| crystal | symmetry | system | method | calculated bandgap [eV] | observed |
|---|---|---|---|---|---|
| fergusonite LaNbO4 | C2/c | +2% biaxial strain in the (010) plane | r2SCANh | 5.10 | unstrained LaNbO4 (monoclinic fergusonite, C2/c): band gap = 4.35 eV (powder, UV-vis diffuse reflectance) |
| B7P2As3Sb2 | R3m | +2.4% biaxial strain in the (11-20) plane | HSE06 | 0.77 | - |
| TiMo3Se2Te6 | P3m1 | +2% uniaxial strain along [1-100], other dimensions held | LDA | 0.00 | - |
| Al5P3Sb2 | No. 160 | (10-10)-plane biaxial strain: -4.5% | PBEsol+D3(BJ) | 0.00 | - |
| KSc2BiO6 | No. 146 | at 8 gigapascals | HSE06 | 3.18 | - |
| Al2PSbO8 | No. 65 | - | LDA | 2.12 | - |
| Mg2As2O7 | No. 12 | at 15 gigapascals | LDA | 4.07 | - |
| Au2AsPSe8 | No. 1 | - | MVS | 1.01 | - |
| KInTe2 | No. 140 | lattice fixed to that of TlInTe2 | GGA-PBEsol | 0.86 | - |
| Zn2AlBiO6 | No. 146 | - | HSE06 | 2.49 | - |
| GeGa2O4 | Ama2 | - | WC | 3.33 | - |
| Y2NiN2 | I4/mmm | - | HSE06 | 0.00 | - |